Computed values

At the r²SCAN level, a sheet of GeBiSbTe4 (remark: doubtful) shows an ionization energy of 5.15 eV.
According to PBE, CuAu-ordered AlAs₂Ga (P4̄m2) ((001)-plane biaxial strain: +1%) has a lowest optical phonon at the zone centre (negative if imaginary) of 87.23 cm⁻¹.
At the PBEsol level, FeNi₃ (Pmmm) shows a density of states within about 0.2 eV of the Fermi level of 1.025 states/eV per atom, a mean Fermi velocity of 2.717 10⁵ m/s, a spin polarisation near the Fermi level of -66.14 % and a largest spin moment on one atom of 2.644 μB. When FeNi3 (Pm-3m) is measured, the ordered moment is 2.97 μB (for Fe, neutron diffraction).
At the MACE-MPA-0 (machine-learned potential) level, FeNiPdPt (Pmm2) (remark: without LO-TO splitting) shows a top optical phonon of 231 cm-1.